formula & space group & case & functional & result & experimental value \\
\hline
tetragonal SiS$_{2}$ & I-42d & uniaxial strain ∥ [100]: +1% & PET-OMat-S (machine-learned potential) & softest optical mode frequency at q = 0 (negative if unstable) 106.2 cm⁻¹ & - \\
HfTaMo2C4 & Cmmm & - & PBEsol & bulk modulus K 324 GPa & - \\
tetragonal AgGaS$_{2}$ & - & - & r2SCAN & cell volume per atom 21.5 A^3/atom & volume = 21.15 Å³/atom (diffraction) \\
intermetallic Fe$_{2}$CoNi$_{5}$ & P2/m & - & r2SCAN & E$_{f}$ -0.09 eV atom⁻¹ & - \\
RbCdClBr$_{2}$ & P2$_{1}$/m & biaxial ε$_{∥}$ = -0.75%, (001) plane & LDA & computed minimum direct band gap 2.804 eV & - \\
4H-Ag & P6$_{3}$/mmc & uniaxial strain ∥ [11-20]: -2.4% & GFN1-xTB (tight binding) & strain-induced change in total energy 1.477 meV per atom; uniaxial normal stress (compression negative) -1.458 GPa & - \\
2H-AlN & - & - & MS1 & cell volume per atom 10.4 A^3/atom & volume = 10.43 Å³/atom (diffraction) \\
HfW2SiC4 & P3m1 & - & PBEsol & softest optical mode frequency at q = 0 (negative if unstable) 68.03 cm⁻¹ & - \\
C49 ZrSi$_{2}$ & - & biaxial ε$_{∥}$ = -1%, (001) plane & HSE06 & computed energy gap 0.00 eV & unstrained ZrSi2 (Cmcm): band gap = 0 eV (metallic, no gap) \\
Cu$_{2}$CdPbSTe$_{3}$ & Cm & - & HSE06 & cell volume per atom 28.7 A^3/atom & - \\
niobium zirconium carbide (NbZr$_{3}$C$_{4}$) & Pmmm & - & PBEsol+DMFT & largest lasting magnetic moment of any d shell in the paramagnetic regime 0.068 Bohr magnetons; largest instantaneous d-electron local moment 1.642 Bohr magnetons; m*/m$_{band}$ 1.017 & - \\
cubic SrF$_{2}$ & Fm-3m & starting from the orthorhombic Pnma phase & r2SCAN & cell volume per atom 16.2 A^3/atom & volume = 15.54 Å³/atom (diffraction) \\
Cs2IF & P4/mmm & - & HSE06 & computed energy gap 5.33 eV & - \\
CsCdSb & P4/nmm & - & PBEsol & softest optical mode frequency at q = 0 (negative if unstable) 26.78 cm⁻¹ & - \\
stannite-type Cu2HgSnTe4 & - & - & HSEsol & computed energy gap 0.28 eV & - \\
CdHg$_{2}$ZnTeS$_{3}$ & Amm2 & - & HSE06 & ΔH$_{mix}$ relative to CdHg$_{2}$ZnTe$_{4}$ (Amm2) and CdHg$_{2}$ZnS$_{4}$ (Amm2) 10.60 meV per atom & - \\